Computed values

DFT (LDA) gives orthorhombic Al₃Co₃WTi₂ (Amm2) (remark: doubtful: it includes the strain energy of another functional's geometry) an E_form of -0.29 eV atom⁻¹.
optPBE-vdW gives the neutral point defect Oᵢ in triclinic Sn₃Au₈Ca₃ (P-1) (28 atoms/cell) a near-Fermi-level density of states (DOS, window half-width ≈ 0.4 eV) of 0.361 states/eV per atom.
DFT-PBEsol gives tetragonal Ga₄V₂Zr (I4/mmm) a near-Fermi-level density of states (DOS, window half-width ≈ 0.2 eV) of 0.352 states/eV per atom.
DFT-PBEsol gives the neutral point defect Nᵢ in rhombohedral Mo₃W₅ (R32) (32 atoms/cell) a near-Fermi-level density of states (DOS, window half-width ≈ 0.4 eV) of 0.575 states/eV per atom.
DFT-PBEsol gives a neutral Ga vacancy in LaGa3 (P63/mmc) (24-atom cell, Ga-rich) a ΔEf of 1.57 eV.
DFT (r2SCAN) gives rhombohedral Sc₂CS (R-3m) a cell length a of 3.459 Å and a cell length c of 17.76 Å.
DFT-PBEsol gives Sr3PdAl3Ge2 (P-62m) an average volume per atom of 22.4 A^3/atom.
DFT-PBEsol predicts that tetragonal ZnAgHf (I4mm) has a cell length a of 3.052 Å and a cell length c of 10.97 Å.
r2SCAN+SOC predicts that the neutral point defect Mg(Au) in tetragonal Cu₂AuMg (P4/mmm) (32 atoms/cell) has a near-Fermi-level density of states (DOS, window half-width ≈ 0.4 eV) of 0.300 states/eV per atom.
r2SCAN-L gives cubic ScY₃O (Pm-3m) a near-Fermi-level density of states (DOS, window half-width ≈ 0.4 eV) of 1.240 states/eV per atom.
HISS+SOC gives the (100) surface of IrPdGe2 (Pmn21) (3.6 Å film) a work function of 4.92 eV.
DFT-PBEsol gives a neutral P interstitial in In2AlP3 (C222) (24-atom cell, from the pure elements) a ΔEf of 2.91 eV.
DFT (r2SCAN) predicts that the tetragonal Al₃Nb₅ (101) surface (I4/mcm) (thickness t = 6.8 Å) has a surface energy γ of 2.27 J/m².
MACE-MPA-0 (machine-learned potential) gives rhombohedral NiPt₃Co₃ (R3m) an E_form of 0.00 eV atom⁻¹.
BEEF-vdW predicts that the point defect As(S) (site 5 of 7) in monoclinic Sn₃HfS₇Se (Cm) (1 out of 14) has a net spin magnetic moment per cell of 1 μB and a maximum atom-resolved spin moment of 0.296 μB.
DFT (r2SCAN) gives the monoclinic MoV₉ (100) surface (C2/m) (thickness t = 12.2 Å) a surface energy γ of 3.10 J/m².
r2SCAN+rVV10 predicts that the tetragonal ZnAgPO₄ (100) surface (I-4) (thickness t = 7.7 Å) has a computed minimum vertical band gap of 2.546 eV.
WC predicts that the neutral point defect V(C) in tetragonal Al₂CO (P-4m2) (pure-element reservoirs, 32-atom supercell) has a ΔEf of 2.47 eV.
DFT (LDA) gives the neutral point defect Cr(Ga) in tetragonal GaCr₃V₄ (P4/mmm) (32 atoms/cell) a near-Fermi-level density of states (DOS, window half-width ≈ 0.4 eV) of 0.949 states/eV per atom.
hybrid DFT (HSE06) predicts that α-V2O5 (Pmmn) has a computed width of the largest electronic gap close to EF of 3.419 eV and a computed occupied-unoccupied gap of 3.419 eV. Experiment gives it an optical gap of 2.31 eV (powder, diffuse reflectance).
DFT (LDA) gives monoclinic Sn₃CuNi₃ (Cm) a near-Fermi-level density of states (DOS, window half-width ≈ 0.2 eV) of 0.519 states/eV per atom.
HISS predicts that orthorhombic CuAg₅ (Amm2) has an average volume per atom of 17.0 A^3/atom.
HSEsol predicts that Ni2Pd2Au3In2 (Cm) has a near-Fermi-level density of states (DOS, window half-width ≈ 0.4 eV) of 0.305 states/eV per atom and a mixing enthalpy with respect to C2/m Pd₄Au₃In₂ and C2/m Ni₄Au₃In₂ of 26.59 meV per atom.
DFT (r2SCAN) gives MgYPd5P2 (P4/mmm) an incompressibility of 146 GPa.
DFT (r2SCAN) predicts that Cu substituting for Ni in MoPtNi4 (F-43m) (1 in 16) has a cell length a of 6.581 Å, a mean dopant–neighbour distance over the 6 closest atoms of 2.332 Å and a lattice volume change on a per-atom basis of 0.402 %.
HSE03+SOC predicts that the trigonal Y₂CF₂ (11-20) surface (P-3m1) (thickness t = 10.9 Å) has a computed Eg of 1.66 eV.
hybrid DFT (HSE06) predicts that the (11-20) surface of HgGaSbTe (R3m) (11.1 Å film) has a computed Eg of 1.23 eV.
DFT (r2SCAN) predicts that the point defect Pt(Mo) (site 1 of 2) in trigonal MoN (P31c) (1 out of 24) (remark: doubtful: a reported test of magnetic order or of stability may not show what is said of it) has a mean dopant–neighbour distance over the 6 closest atoms of 2.311 Å.
r2SCAN+rVV10 predicts that the rhombohedral AlCoF₆ (10-10) surface (R-3) (thickness t = 7.2 Å) has an EA of 8.44 eV.
DFT-PBEsol gives the cubic PdPtZrMg (110) surface (F-43m) (thickness t = 6.9 Å) (remark: doubtful) a near-Fermi-level density of states (DOS, window half-width ≈ 0.2 eV) of 0.683 states/eV per atom.
hybrid DFT (HSE06) gives a (001)-oriented film of GaInCa₃ (~8 Å slab cut parallel to {110} of the tetragonal parent structure, with Li occupying the outermost Ca sites) a computed Eg of 0.00 eV.
SevenNet-0 (machine-learned potential) predicts that the monoclinic WTi₄ (001) surface (P2₁/m) (thickness t = 6.9 Å) has a surface energy γ of 2.26 J/m².